Computed values

Experiment gives unstrained BP (F-43m) a band gap of 2.0 eV (300 K). We ran GW (G0W0 from PBE) on zinc-blende BP (F-43m) (+0.75% biaxial strain in the (110) plane) and found that its calculated band gap is 1.87 eV. We ran r2SCAN+SOC on zirconium monotelluride (P-6m2) (under uniaxial strain of -1.2% in the [0001] direction) and found that its calculated band gap is 0.00 eV. In the lab, unstrained PbTe (rock salt, Fm-3m) shows a band gap of 0.32 eV (300 K, earlier experiment). When rock-salt PbTe (Fm-3m) (+1% biaxial strain in the (001) plane) is calculated with PBEsol0, the calculated band gap is 1.57 eV. Measurements on unstrained SiO2 (P42/mnm) find an optical gap of 8.75 eV (single crystal, 290 K, optical absorption threshold). When stishovite (SiO2) (P42/mnm) (+2% uniaxial strain along [110], other dimensions held) is calculated with PBEsol+D3(BJ), the calculated band gap is 5.04 eV. Experiment gives Si (Fd-3m) a band gap of 1.1 eV (diamond structure, 0 K). When diamond cubic Si (Fd-3m) is calculated with revPBE, the calculated band gap is 0.68 eV. When AlBN2 (Cm) (-1% (001) biaxial strain) is calculated with HSE06@PBE, the calculated band gap is 4.22 eV. When ZnBeS2 (P-4m2) is calculated with HSE03, the calculated band gap is 3.86 eV. Measurements on Hg3Zr (Pm-3m) find a band gap of 0 eV (a metal, no gap). When Hg3Zr (Pm-3m) is calculated with optB88-vdW, the calculated band gap is 0.00 eV. Experimentally, AlP (zincblende, F-43m) at ambient pressure has a band gap of 2.43 eV (300 K, indirect). We ran DFT-PBEsol on zinc-blende aluminum monophosphide (F-43m) (at p = 6 GPa) and found that its calculated band gap is 1.32 eV. As measured, GaAs (F-43m) has a band gap of 1.42 eV (sphalerite, 298 K). We ran RPBE+D3 on ZB gallium monoarsenide and found that its calculated band gap is 0.36 eV. When cubic perovskite CsCdF3 (Pm-3m) (+2% biaxial strain in the (001) plane, other dimensions held) is calculated with HSE06@PBE, the calculated band gap is 5.13 eV. Measurements on ScN (Fm-3m) at ambient pressure find a band gap of 0.9 eV. We ran DFT (LDA) on B1 scandium(III) nitride (at p = 3 GPa) and found that its calculated band gap is 0.00 eV. When CaTa2O6 (phase not stated) is measured, the band gap is 4.0 eV. When CaTa2O6 (P-31m) is calculated with GW (G0W0 from PBE), the calculated band gap is 5.95 eV. When B2NP (P-4m2) is calculated with MS2, the calculated band gap is 0.78 eV. In experiments on unstrained SrCl2 (Fm-3m), the band gap is 7.5 eV (Cl K and L2). When fluorite-type strontium dichloride (Fm-3m) (-0.5% (110) biaxial strain) is calculated with GW (G0W0 from PBE), the calculated band gap is 7.73 eV. As measured, Cu3AsS4 (I-42m) has a band gap of 1.2 eV. We ran DFT-r2SCAN on Cu3AsS4 (I-42m) and found that its calculated band gap is 0.00 eV. When CSi7 (I-42m) is calculated with PBE0@PBE, the calculated band gap is 1.57 eV. When CaMgGe2O6 (R-3) is calculated with DFT-PBEsol, the calculated band gap is 3.97 eV. When AlRhLi2 (F-43m) (fixed Li2RhGa cell) is calculated with DFT-PBEsol, the calculated band gap is 0.00 eV. We ran GW (G0W0 from PBEsol) on Na2Se (Fm-3m) (on the lattice of Na2S) and found that its calculated band gap is 4.00 eV. We ran DFT-r2SCAN on SnB3 (R-3m) and found that its calculated band gap is 0.00 eV. In experiments on unstrained RuTi (B2, Pm-3m), the band gap is 0 eV (a metal, no gap). When B2 RuTi ((001) biaxial strain, ε_∥ = +1%, ε_⊥ = 0) is calculated with DFT-PBEsol, the calculated band gap is 0.00 eV. In experiments on CdTiO3 (R-3), the band gap is 3.98 eV (film, 125.07 nm, UV-Vis transmission). We ran DFT-PBEsol on ilmenite CdTiO3 (R-3) and found that its calculated band gap is 2.98 eV. In the lab, unstrained AgInO2 (α, delafossite, R-3m) shows a band gap of 1.9 eV. When 3R-silver indium oxide (+1% (0001) biaxial strain) is calculated with HSE06@PBE, the calculated band gap is 1.55 eV. We ran PBE+D3(BJ) on GaAl2As3 (P3m1) and found that its calculated band gap is 1.12 eV. We ran HSE06@PBE on rhombohedral potassium metaniobate (R3m) (at p = 4 GPa) and found that its calculated band gap is 3.85 eV. We ran DFT-r2SCAN on SnMgP (P4/nmm) and found that its calculated band gap is 0.00 eV. Experiment gives unstrained ZnO (P63mc) a band gap of 3.3 eV (298 K). We ran WC on wurtzite zinc monoxide (+3.6% (0001) biaxial strain) and found that its calculated band gap is 0.74 eV. When ZrSiO (P4/nmm) is calculated with DFT-PBE, the calculated band gap is 0.00 eV. When GaInP2 (alloy, F-43m) is measured, the band gap is 1.9 eV (295 K). When CuAu-ordered GaInP2 is calculated with GW (G0W0 from PBE), the calculated band gap is 1.63 eV. We ran DFT-PBE on ScNaSe2 (R-3m) and found that its calculated band gap is 1.29 eV. Experimentally, unstrained BN (P-6m2) has an optical gap of 6.04 eV (deep-UV cryogenic micro-photoluminescence of the exciton). We ran HSE06@PBE on boron nitride (P-6m2) (-1% (0001) biaxial strain) and found that its calculated band gap is 5.74 eV.